First-principles data

We ran DFT-LDA on Ir2Ni [Immm] and found that its volume is 12.6 Å³ per atom.

We ran r2SCAN meta-GGA on Sc2ZnAg [Fm-3m] and found that its volume is 19.3 Å³ per atom.

We ran LAK on Cs5AuO2Te [P4/mmm] and found that its volume is 40.3 Å³ per atom.

When Cs2Mg3SiAs4 [C222] is calculated with PET-OMat-S (machine-learned potential), the volume is 29.3 Å³ per atom.

We ran SevenNet-0 (machine-learned potential) on indium(III) arsenate [I41/amd] and found that its volume is 12.7 Å³ per atom.

When ordered In0.75Al0.25Sb0.5As0.5 [R3m] (+2.4% isotropic strain within the (0001) plane) is calculated with GGA-PBEsol, the volume is 30.9 Å³ per atom.

We ran r2SCAN+rVV10 on Mg2LiAg [Fm-3m] and found that its volume is 18.1 Å³ per atom.

When Ga4NP2Sb [P-4m2] is calculated with TPSS, the volume is 19.8 Å³ per atom.

When Ca2C3 [C2/m] is calculated with PET-OMat-S (machine-learned potential), the volume is 14.8 Å³ per atom.

When lithium metaaluminate [I-42d] is calculated with PET-OMat-S+D3(BJ) (machine-learned potential), the volume is 10.0 Å³ per atom. In the lab, LiAlO2 (P41212) shows a volume of 10.52 Å³/atom (diffraction).

When BaPb3F8 [Pm-3m] is calculated with PET-MAD-S 1.6 (machine-learned potential), the volume is 18.0 Å³ per atom.

When CuAu-I Ga0.5Al0.5As (at a pressure of 2 GPa) is calculated with GGA-PBEsol, the volume is 22.2 Å³ per atom.

When CsAgSnCl6 [P312] is calculated with PET-OMat-S (machine-learned potential), the volume is 35.8 Å³ per atom.

When Ce3GaN [Pm-3m] is calculated with HISS (remark: doubtful), the volume is 25.0 Å³ per atom.

We ran rigid-ion Morse (force field) on CaZrGeO5 [C2/c] (+0.8% isotropic strain within the (001) plane) and found that its volume is 13.8 Å³ per atom.

We ran AM05 on Mg2ScPd3 [P4/mmm] (uniaxial [110] strain of +1.5%) and found that its volume is 16.3 Å³ per atom.

We ran rMS-RPBEl on HfNi5 [F-43m] and found that its volume is 12.1 Å³ per atom.

We ran HISS on Hf4PtAg [P4/mmm] and found that its volume is 20.1 Å³ per atom.

When Ti2Ge [P63/mmc] is calculated with MACE-MPA-0 (machine-learned potential), the volume is 15.8 Å³ per atom.

When MgCd2SeTe2 [Imm2] is calculated with PET-OMat-S (machine-learned potential), the volume is 33.2 Å³ per atom.

We ran SG4 on 33R-carborundum (-1.5% isotropic strain within the (0001) plane) and found that its volume is 10.0 Å³ per atom. Experiment gives unstrained SiC (P3m1) a volume of 10.35 Å³/atom (diffraction).

We ran r2SCAN meta-GGA on ordered Al0.5In0.5P0.25As0.25Sb0.5 [Cm] and found that its volume is 28.0 Å³ per atom.

We ran r2SCAN meta-GGA on ordered In0.4Al0.6Sb [I-4m2] (at a pressure of 1 GPa) and found that its volume is 31.0 Å³ per atom.

When Zr2TiVN4 [P3m1] is calculated with HSE06 hybrid DFT, the volume is 10.4 Å³ per atom.

We ran GGA-PBEsol on BiCuSeO [P4/nmm] (-1.5% isotropic strain within the (001) plane) and found that its volume is 16.7 Å³ per atom.

When ordered SnS0.2Se0.6Te0.2 [R3m] (uniaxial [0001] strain of -1.5%) is calculated with DFT-LDA, the volume is 25.9 Å³ per atom.

When ordered HgSe0.5Te0.5 [R3m] is calculated with SG4, the volume is 31.7 Å³ per atom.

When VNb4N5 [P-6m2] is calculated with HSE06 hybrid DFT, the volume is 10.2 Å³ per atom.

We ran optB88-vdW on VRuCo2 [P4/mmm] and found that its volume is 11.8 Å³ per atom.

When Y2CuZnBi2O2 [P-4m2] is calculated with BEEF-vdW, the volume is 20.9 Å³ per atom.

We ran r2SCAN meta-GGA on dinickel boride [I4/mcm] (at a pressure of 1.5 GPa) and found that its volume is 8.5 Å³ per atom. In experiments on Ni2B (I4/mcm) at ambient pressure, the volume is 8.82 Å³/atom (diffraction).

We ran SG4 on AgCuTl2S4 [I-42m] and found that its volume is 23.2 Å³ per atom.